Simulation summary

HSE12s run on Mo2SiP (space group P4mm, tetragonal) finished: density of states within about 0.2 eV of the Fermi level = 0.301 states/eV per atom, mean Fermi velocity = 5.758 10⁵ m/s
PBEsol run on Na3TeO3F3 (space group R3, rhombohedral), 3 GPa (remark: without LO-TO splitting) finished: top optical phonon = 781 cm-1
PBEsol run on BaZn2Ni (space group R-3m, rhombohedral) finished: density of states within about 0.2 eV of the Fermi level = 0.666 states/eV per atom, mean Fermi velocity = 4.563 10⁵ m/s, shear modulus (Hill average) = 17.84 GPa, Young's modulus (Hill average) = 48.23 GPa, elastic constant C11 = 113.4 GPa, elastic constant C12 = 45.85 GPa
PET-OMat-S (machine-learned potential) run on Zr2Co (space group I4/mcm, tetragonal) finished: volume = 18.5 Å³/atom; vs observed: volume 18.62 Å³/atom (diffraction)
r2SCAN+SOC run on Cu2NiSiO4 (space group P2/m, monoclinic), uniaxial strain ε = +1.6% along [001] finished: largest spin moment on one atom = 1.616 μB, largest orbital moment on one atom, in size = 0.078 μB
r2SCAN+D3(BJ)-ATM run on In4N2PSb (space group P3m1, trigonal), -3% (0001) biaxial strain finished: volume = 21.1 Å³/atom
r²SCAN run on VIr3 (space group Pm-3m) finished: lattice constant a = 3.810 Å, density = 18.85 g/cm³, mean distance to the nearest neighbour = 2.694 Å, mean distance from Ir to its 12 nearest neighbours = 2.694 Å; vs observed: a = 3.812 Å (L1_2)
r2SCAN+D3(BJ)-ATM run on Hg2Zn2SeS3 (space group C2) finished: mean electron mass = 0.10 m_e
r²SCAN run on CaCo2Si2 (space group I4/mmm, tetragonal), -1.2% (001) biaxial strain finished: lowest optical phonon at the zone centre (negative if imaginary) = 220.8 cm⁻¹
r²SCAN run on Sn4SSeTe2 (space group R3m, rhombohedral) finished: lattice constant a = 4.334 Å, lattice constant c = 43.51 Å, density = 5.920 g/cm³, mean distance to the nearest neighbour = 2.948 Å, shortest distance from Se to its first shell of neighbours = 2.894 Å, longest distance from Se to its first shell of neighbours = 3.214 Å
r2SCAN+rVV10 run on VCu3 (space group Pm-3m, cubic) finished: net moment = 0.82 μB/atom
PBEsol run on In3Ga2As2Bi3 (space group R3m) finished: energy of formation = -0.02 eV/atom
LDA run on TiSi3C4 (space group Pmm2, orthorhombic), ε_biax = +1% in the (001) plane, all other strains zero finished: energy relative to the unstrained cell = 3.207 meV/atom, mean in-plane stress, positive in tension = 4.713 GPa
HSE06 run on Cu2TlAlOSe3 (space group P1, triclinic) (remark: doubtful) finished: hole mass (harmonic mean over directions) = 0.657 m_e
rVV10 run on 1T-hafnium(IV) selenide (space group P-3m1, trigonal), uniaxial strain ε = +0.8% along [1-100] (remark: without LO-TO splitting) finished: top optical phonon = 205 cm-1
PBEsol run on VNO (space group P2_1/c, monoclinic) (remark: doubtful) finished: static permittivity = 38.6